First-principles data

Compound	Space group	Case	Method	Remark	Result	measured
monoclinic wolframite-type CuWO$_4$	-	(001) face, t$_{film}$ = 10.0 Å	HSE	not the ground state	calculated band gap 3.02 eV	bulk CuWO4 (P-1): band gap 2.3 eV
hexagonal intermetallic Fe$_{11}$Co	No. 187	Ga$_{Fe}$ (site 1 of 6), 2.27% Ga-doped	r²SCAN	-	density of states within about 0.4 eV of the Fermi energy 1.015 states/eV per atom; degree of spin polarisation around E$_F$ -68.40 %; total magnetization of the cell 115.4 Bohr magnetons; maximum local spin moment 2.614 Bohr magnetons	-
monoclinic TaCl$_3$Br	No. 12	-	r²SCAN+D3(BJ)	-	cell volume per atom 25.7 Å^3/atom	-
Cu2PSe4	I-42m	(101) surface, 4.8 Å film	LDA	-	work function Φ 5.45 eV	-
triclinic CsRbK$_2$PdPtTe$_4$	No. 1	-	r²SCAN	doubtful	electron band mass 0.55 mₑ	-
tetragonal CaYSe$_2$F	No. 129	(100) face, t$_{film}$ = 4.0 Å	r²SCAN	-	calculated direct band gap 2.467 eV	-
KAg3ZrSe2S2	Cmm2	-	GGA-PBEsol	-	electron band mass 0.27 mₑ	-
GaAl3As2PBi	Cm	-	PET-OMAD-S (machine-learned potential)	-	shear sound speed (polycrystalline) 2.554 km s⁻¹; Debye temperature Θ$_D$ from the average sound velocity 293.2 K	-
Fr2MoOCl5	I4mm	neutral Cl interstitial, 36-atom cell	SOGGA	doubtful: the moment doesn't fit the electron count, so bands are partly filled on this k-mesh	total magnetization of the cell 3.28 Bohr magnetons; maximum local spin moment 0.690 Bohr magnetons	-
M'-type YTaO$_4$	-	Cu$_{Ta}$, 1 out of 4	HSE	-	calculated widest gap in the density of states around E$_F$ 3.615 eV; calculated energy of the lowest unoccupied state relative to the highest occupied state 1.471 eV	YTaO4 (P2/c): optical gap 5.1 eV (at an unstated temperature, from absorption and luminescence, on a powder)
tetragonal calcium cobalt copper germanide (CaCoCuGe$_2$)	No. 119	Ge$_{Co}^{0}$, supercell of 25 atoms	GGA-PBEsol	doubtful	total magnetization of the cell 1.55 Bohr magnetons	-
orthorhombic intermetallic SrZn$_2$Al$_5$	No. 71	-	GGA-PBEsol	-	cell volume per atom 18.9 Å^3/atom	-